DFT results

Crystal & Space group & System & expt. & Functional & Remark & Result \\
\hline
Si & - & - & band gap = 1.1 eV (bulk) & OFR2 & - & calculated energy band gap 0.70 eV \\
AlCuPd₂ & Fmmm & - & - & TM & - & cell volume per atom 13.4 A^3/atom \\
η-Hf₃N₂ & - & - & - & MS-PBEl & - & cell volume per atom 13.8 A^3/atom \\
Zr₄P₂SeS₃ & Pm & - & - & LDA & - & DOS near EF (about ±0.4 eV) 0.339 states/eV per atom \\
CdAuI₃ & C2/m & - & - & PBEsol+D3(BJ) & - & calculated energy band gap 1.20 eV \\
Mg3RhGa2 & Immm & -2% uniaxial strain along [100] & - & r²SCAN+SOC & - & DOS near EF (about ±0.2 eV) 0.442 states/eV per atom; E_strained − E_unstrained 0.381 meV/atom; σ (uniaxial, tension positive) -0.329 GPa \\
Co₃YB₂ & P6/mmm & at p = 20 GPa & Co3YB2 (P6/mmm) at ambient pressure: volume = 11.18 Å³/atom (diffraction) & TM & - & cell volume per atom 9.8 A^3/atom \\
Hf₂La₂O₇ & C2/m & - & - & r²SCAN+D3(BJ)-ATM & - & cell volume per atom 17.9 A^3/atom \\
CdMgO₂ & R3m & at p = 8 GPa & - & r²SCAN & - & relative change in volume ΔV/V0 -6.246 % \\
NiPt₂CoFe₂ & P4mm & - & - & rVV10 & - & DOS near EF (about ±0.2 eV) 1.059 states/eV per atom; electron spin polarization in an energy window around EF -65.63 %; max. atomic spin moment ms 2.821 μB \\
Rh₃FeMn₂Zr₆ & Cmmm & - & - & PBEsol & doubtful: it relaxed to a cell whose proportions differ from the given one's by over 8% & cell volume per atom 16.3 A^3/atom \\
chalcopyrite AlAgSe₂ & - & under uniaxial strain of -1% in the [001] direction & unstrained AlAgSe2 (I-42d): volume = 23.83 Å³/atom (diffraction) & HSE06 & - & cell volume per atom 24.7 A^3/atom \\